First-principles data

Formula  Space group  Case  Method  Remark  Result  lab value
SnCdSiO5  C2/c  pressure: 4 GPa  HSE06  -  lattice constant a 6.665 Å; lattice constant b 8.662 Å; lattice constant c 7.195 Å; density 5.936 g/cm³; mean distance to the nearest neighbour 1.776 Å; shortest distance from Si to its first shell of neighbours 1.629 Å  -
Sn4SeTe3  R-3m  -  PBEsol  -  lattice constant a 4.390 Å; lattice constant c 42.87 Å; density 6.521 g/cm³; mean distance to the nearest neighbour 3.084 Å  -
GaAlPSb  Pmm2  -  r²SCAN  -  lattice constant a 4.102 Å; lattice constant b 4.103 Å; lattice constant c 5.823 Å; density 4.227 g/cm³; mean distance to the nearest neighbour 2.469 Å  -
Ti3RuZn2  P4/mmm  -  PBEsol  -  lattice constant a 3.079 Å; lattice constant c 9.261 Å; density 7.100 g/cm³; mean distance to the nearest neighbour 2.660 Å; mean distance from Zn to its 8 nearest neighbours 2.686 Å  -
RhSrKF6  P312  (11-20)-plane biaxial strain: +1%  r²SCAN  -  lattice constant a 5.870 Å; lattice constant c 5.095 Å; density 3.795 g/cm³; mean distance to the nearest neighbour 2.105 Å; shortest distance from K to its first shell of neighbours 2.509 Å; longest distance from K to its first shell of neighbours 2.516 Å  -
NaGaO2  R-3m  +2% biaxial strain in the (0001) plane  r²SCAN  -  lattice constant a 3.037 Å; lattice constant c 15.80 Å; density 4.923 g/cm³; mean distance to the nearest neighbour 2.121 Å; shortest distance from Na to its first shell of neighbours 2.371 Å; longest distance from Na to its first shell of neighbours 2.371 Å  unstrained NaGaO2 (β-NaFeO2 type, Pna21): density 3.91 g/cm³
Al2BP3  I-4m2  -  PBEsol  -  lattice constant a 3.594 Å; lattice constant c 16.04 Å; density 2.528 g/cm³; mean distance to the nearest neighbour 2.201 Å  -
AuAg3Ca4P4  Imm2  -  r²SCAN  -  lattice constant a 4.309 Å; lattice constant b 15.56 Å; lattice constant c 7.453 Å; density 5.348 g/cm³; mean distance to the nearest neighbour 2.700 Å  -
YScO3  Imma  -  HSE06  -  lattice constant a 5.601 Å; lattice constant b 8.108 Å; lattice constant c 5.488 Å; density 4.847 g/cm³; mean distance to the nearest neighbour 2.106 Å; mean distance from Sc to its 6 nearest neighbours 2.094 Å  YScO3 (perovskite, Pnma): density 4.931 g/cm³ (from unit-cell volume)
Sn2Ge2STe3  R3m  +1.5% biaxial strain in the (0001) plane  r²SCAN  -  lattice constant a 4.296 Å; lattice constant c 43.52 Å; density 5.712 g/cm³; mean distance to the nearest neighbour 2.868 Å; shortest distance from Sn to its first shell of neighbours 2.757 Å; longest distance from Sn to its first shell of neighbours 3.423 Å  -
BiAl2AsTe4  P2/m  -  r²SCAN  -  lattice constant a 7.225 Å; lattice constant b 4.173 Å; lattice constant c 7.758 Å; density 6.443 g/cm³; mean distance to the nearest neighbour 2.898 Å; β of the conventional cell 110.8 °  -
GaGeTe  C2/m  +2.25% uniaxial strain along [100]  r²SCAN+rVV10  -  lattice constant a 7.174 Å; lattice constant b 4.031 Å; lattice constant c 11.88 Å; density 5.331 g/cm³; mean distance to the nearest neighbour 2.505 Å; shortest distance from Ge to its first shell of neighbours 2.426 Å  unstrained GaGeTe (rhombohedral, R-3m): density 5.46 g/cm³ (calculated from lattice parameters, X-ray)
Cd4SeTe3  Pm  -  HSE06  -  lattice constant a 7.470 Å; lattice constant b 4.564 Å; lattice constant c 7.905 Å; density 5.615 g/cm³; mean distance to the nearest neighbour 2.753 Å; β of the conventional cell 90.03 °  -
LaSe2  Pma2  -  r²SCAN  -  lattice constant a 8.519 Å; lattice constant b 4.273 Å; lattice constant c 8.647 Å; density 6.264 g/cm³; mean distance to the nearest neighbour 2.931 Å  -
Cd2ZnS2Se  Imm2  -  r²SCAN  -  lattice constant a 4.095 Å; lattice constant b 12.23 Å; lattice constant c 5.841 Å; density 4.917 g/cm³; mean distance to the nearest neighbour 2.425 Å  -
GaIn2AsSb2  P-4m2  pressure: 2 GPa  r²SCAN  -  lattice constant a 4.377 Å; lattice constant c 18.59 Å; density 5.759 g/cm³; mean distance to the nearest neighbour 2.649 Å; shortest distance from Ga to its first shell of neighbours 2.637 Å; longest distance from Ga to its first shell of neighbours 2.644 Å  -
Sn3S2Se4  P-3m1  (0001)-plane biaxial strain: +3%  HSE06+D3  -  lattice constant a 3.871 Å; lattice constant c 18.25 Å; density 5.160 g/cm³; mean distance to the nearest neighbour 2.674 Å; shortest distance from S to its first shell of neighbours 2.625 Å; longest distance from S to its first shell of neighbours 2.625 Å  -
In5P4Sb  Imm2  -2.4% biaxial strain in the (100) plane  r²SCAN  -  lattice constant a 4.341 Å; lattice constant b 20.84 Å; lattice constant c 5.878 Å; density 5.120 g/cm³; mean distance to the nearest neighbour 2.548 Å; shortest distance from In to its first shell of neighbours 2.522 Å  -
In5GaAl2O12  P1  +2% biaxial strain in the (100) plane  r²SCAN  -  lattice constant a 5.975 Å; lattice constant b 6.240 Å; lattice constant c 6.271 Å; density 6.324 g/cm³; mean distance to the nearest neighbour 1.973 Å; shortest distance from O to its first shell of neighbours 1.883 Å  -
Ag2Sc3Mg  P4/mmm  -  r²SCAN  -  lattice constant a 3.437 Å; lattice constant c 10.70 Å; density 4.927 g/cm³; mean distance to the nearest neighbour 2.969 Å  -
Y3Zr2N4  P-3m1  -  r²SCAN  -  lattice constant a 3.357 Å; lattice constant c 14.04 Å; density 6.120 g/cm³; mean distance to the nearest neighbour 2.342 Å  -
GaMoO3  P2_1/m  -  r²SCAN  not the ground state  lattice constant a 5.280 Å; lattice constant b 3.317 Å; lattice constant c 7.541 Å; density 5.550 g/cm³; mean distance to the nearest neighbour 1.923 Å; β of the conventional cell 104.5 °  -
AlGa2ZnCa  I-4m2  (001)-plane biaxial strain: +3%  r²SCAN  -  lattice constant a 4.284 Å; lattice constant c 10.89 Å; density 4.517 g/cm³; mean distance to the nearest neighbour 2.685 Å; shortest distance from Zn to its first shell of neighbours 2.609 Å; longest distance from Zn to its first shell of neighbours 2.609 Å  -
Zn2HgMgSe4  I-42m  -  r²SCAN  -  lattice constant a 5.819 Å; lattice constant c 11.89 Å; density 5.541 g/cm³; mean distance to the nearest neighbour 2.505 Å  -
ZnAg2SiO4  Pc  (001)-plane biaxial strain: +3%  HSE06  -  lattice constant a 5.630 Å; lattice constant b 5.705 Å; lattice constant c 8.703 Å; density 5.733 g/cm³; mean distance to the nearest neighbour 1.859 Å; shortest distance from O to its first shell of neighbours 1.636 Å  ZnAg2SiO4 (Pc): a = 5.42 Å (powder X-ray diffraction, on the paper's own axes)
AlTa  P6_3/mmc  -  r²SCAN  -  lattice constant a 2.923 Å; lattice constant c 9.221 Å; density 10.12 g/cm³; mean distance to the nearest neighbour 2.857 Å  -
Zn2SrCs2Se3S  Cm  -  HSE06  -  lattice constant a 16.38 Å; lattice constant b 4.260 Å; lattice constant c 8.560 Å; density 4.470 g/cm³; mean distance to the nearest neighbour 2.764 Å; β of the conventional cell 110.4 °  -
Al2Ga3N2P3  R3m  -  r²SCAN  -  lattice constant a 3.598 Å; lattice constant c 44.38 Å; density 3.845 g/cm³; mean distance to the nearest neighbour 2.108 Å  -
SnIn3  I4/mmm  -  r²SCAN  -  lattice constant a 4.719 Å; lattice constant c 9.539 Å; density 7.241 g/cm³; mean distance to the nearest neighbour 3.337 Å  -
IrNbTaTi  F-43m  -  r²SCAN  -  lattice constant a 6.368 Å; density 13.22 g/cm³; mean distance to the nearest neighbour 2.758 Å; shortest distance from Nb to its first shell of neighbours 2.758 Å; longest distance from Nb to its first shell of neighbours 2.758 Å  -
hafnium titanate (HfTiO4)  P2_1/m  -  PBEsol  -  lattice constant a 6.174 Å; lattice constant b 3.850 Å; lattice constant c 9.294 Å; density 4.367 g/cm³; mean distance to the nearest neighbour 1.880 Å; β of the conventional cell 91.43 °  HfTiO4 (Pbcn): density 7.21 g/cm³
BaSrCrTaO6  F-43m  at 6 GPa  HSE06  not the ground state  lattice constant a 7.881 Å; density 7.516 g/cm³; mean distance to the nearest neighbour 2.132 Å; shortest distance from O to its first shell of neighbours 1.968 Å; longest distance from O to its first shell of neighbours 1.972 Å; change in volume -3.061 %  -